Computed values

mBEEF run on post-perovskite CaSnO3(110) surface, 6.0 Å slab (remark: doubtful: it includes the strain energy of another functional's geometry) finished: surface energy = 1.38 J/m2
r2SCAN run on HfGeN2O in Cc, (010) surface, 6.2 Å film (remark: doubtful: the cells may differ in a second way, such as a distortion that only some of them made, so their differences needn't come from the stated change) finished: electron affinity = 3.47 eV
PBEsol run on Sc4BiS2 in P21/m, #11, As_Bi defect, 1 of 4 replaced finished: density of states within about 0.4 eV of the Fermi level = 0.586 states/eV per atom
PET-OMAD-S (machine-learned potential) run on Hg2Zn3Se3Te2 in Cm, #8 finished: bulk modulus = 51 GPa
r2SCAN+SOC run on RaB2SnO6 in R-3, #148 finished: theoretical widest gap near the Fermi level = 4.375 eV, theoretical gap between filled and empty levels = 4.375 eV
PET-OMat-S (machine-learned potential) run on HfTiZrNi4Si4 in Imm2, #44 finished: bulk modulus = 169 GPa
PBEsol run on Ga3Al3PAs5 in P1, neutral Ga-on-Al antisite (site 2 of 3), 24-atom cell, from the pure elements finished: formation energy = 0.26 eV
PBEsol run on BaMgBiF in P4/nmm, #129, S_F defect, 1 of 8 replaced finished: largest spin moment on one atom = 0.088 μB
PBEsol run on Ta3NbC2N2 in P-6m2 finished: volume = 11.0 Å³/atom
HISS run on TlHgCl3(010) surface in Pnma, #62, 6.4 Å slab finished: theoretical smallest direct gap = 4.674 eV; vs observed: bulk TlHgCl3 (Pnma): band gap 2.74 eV (single crystal, 292 K, optical absorption edge)
r2SCAN run on Au2AgCuIn in R3m, (11-20) surface, 8.9 Å film (remark: doubtful) finished: density of states within about 0.2 eV of the Fermi level = 0.331 states/eV per atom
PBEsol run on Zr2ZnIn(110) surface in Pmmm, #47, 9.9 Å slab finished: work function = 4.21 eV
HSE06 run on Zr3Ti2Ag in P4/mmm, (101) surface, 11.9 Å film finished: theoretical band gap = 0.00 eV
AM05 run on La8PdSn2(001) surface in C2/m, #12, 6.4 Å slab finished: density of states within about 0.2 eV of the Fermi level = 1.168 states/eV per atom
OFR2 run on Al5P3Sb2 in Imm2, #44 (remark: doubtful: it includes the strain energy of another functional's geometry) finished: formation energy = -0.43 eV/atom
r2SCAN run on Hf3Ti2Se8Te2, Sb_Se defect (site 1 of 8) in a sheet, 1 of 16 replaced finished: work function = 5.45 eV
r2SCAN run on K2VCl3F in Immm, #71, Se_Cl defect (next to 1 V), 1 of 15 replaced (remark: not the ground state) finished: substitution energy = 1.87 eV
r2SCAN+rVV10 run on CaMg2Cu4(100) surface in I4/mmm, #139, 13.1 Å slab finished: density of states within about 0.2 eV of the Fermi level = 0.410 states/eV per atom
EAM (force field) run on D024 ZrPd3 in P63/mmc, (0001) surface, 16.1 Å film finished: surface energy = 1.58 J/m2
r2SCAN+rVV10 run on Ba2MoCrO6 in Fm-3m, #225, Al_Mo defect, 1 of 4 replaced finished: density of states within about 0.4 eV of the Fermi level = 0.098 states/eV per atom, spin polarisation near the Fermi level = -85.50 %, net spin moment of the cell = 11 μB, largest spin moment on one atom = 2.432 μB
HISS+SOC run on AuAl2, slab model of the (311) surface, approximately 13 Å thick, with Ga on the outermost Al sites finished: theoretical band gap = 0.00 eV
WC run on GaAl2AsSb2 in Cm finished: theoretical band gap = 0.75 eV
HSE06+D3(BJ) run on Mo4ReS9Te in Cm finished: net magnetic moment = 0.04 μB/atom
r2SCAN run on CaCrNiAs2 in I-4m2, #119, W_Cr defect, 1 of 5 replaced (remark: doubtful) finished: lattice constant a = 3.886 Å, lattice constant c = 12.27 Å, mean distance from the doped site to its 4 nearest neighbours = 2.409 Å, change in volume per atom = 1.292 %